Q: What does hybrid DFT (HSE06) give for RbCrS₂O₈ [No. 147]?
A: The length of lattice vector a is 4.827 Å, the unit-cell parameter c is 8.511 Å, the density ρ is 3.187 g cm⁻³, the mean NN distance is 1.631 Å, the shortest S nearest-neighbour distance is 1.439 Å and the largest S–ligand distance in the first coordination shell is 1.472 Å.
When it is measured, a = 4.785, c = 8.368 Å (298 K, neutron powder diffraction).

Task: estimate the DFT (r2SCAN) result for YPtSiGe [No. 12].
Answer: formation energy per atom -0.97 eV/atom